## Li₂Mn₂Ge₂O₇ (No. 40)
r²SCAN results
maximum atom-resolved spin moment: 4.470 μB

## MgMn₃Te₄ (No. 115)
LDA results
maximum atom-resolved spin moment: 4.462 μB

## Ca₄VMn₂O₁₀ (No. 139)
PBE+U results
maximum atom-resolved spin moment: 3.370 μB

## Na₄AuVO₅ (No. 63)
r²SCAN results
maximum atom-resolved spin moment: 0.970 μB

## K4V5O12 (P-3m1)
PBE+U results
maximum atom-resolved spin moment: 2.220 μB

## Ca₂HfRuO₆ (No. 12)
LAK results
maximum atom-resolved spin moment: 1.510 μB

## VCuI₂F (No. 12), pressurized to 1.5 GPa
HSE03 results
remark: doubtful: differences from other cells or methods may come from unequal k-meshes, smearings or other settings
maximum atom-resolved spin moment: 2.089 μB

## CoZn2Ta2O8 (C2/c)
r²SCAN results
maximum atom-resolved spin moment: 2.710 μB

## TaRuO₄ (No. 14)
revPBE results
maximum atom-resolved spin moment: 0.789 μB

## MnFeSSe, sheet, -1.2% uniaxial strain in its plane, at right angles to a shortest lattice vector
HSEsol results
remark: doubtful
maximum atom-resolved spin moment: 3.836 μB

## SrMgMnF₆ (No. 163)
r²SCAN results
maximum atom-resolved spin moment: 4.620 μB

## NiBi₂PbO₆ (No. 146)
r²SCAN results
maximum atom-resolved spin moment: 1.626 μB

## AgFeZr₂F₁₁ (No. 12)
PBE+U results
maximum atom-resolved spin moment: 3.800 μB

## theophrastite (H₂NiO₂), (0001) in-plane biaxial strain of -0.75%
r2SCAN+rVV10 results
maximum atom-resolved spin moment: 1.685 μB
strain energy E_s: 0.792 meV per atom
average in-plane stress (tensile positive): -1.852 GPa
experimental value: unstrained H2NiO2 (beta, brucite type, P-3m1): ordered moment 2 μB (powder, for Ni, neutron diffraction)

## rhombohedral BiFeO3 (R3c), +1% uniaxial strain along [0001]
PBE+U results
maximum atom-resolved spin moment: 4.127 μB
experimental value: BiFeO3 (R3c): ordered moment 3.9 μB (for Fe, give or take 0.2, including the spin that spreads onto neighbouring oxygen, at 5 K, by inelastic neutron scattering, on a single crystal)

## MgCoV₂O₇ (No. 5)
r²SCAN results
maximum atom-resolved spin moment: 2.630 μB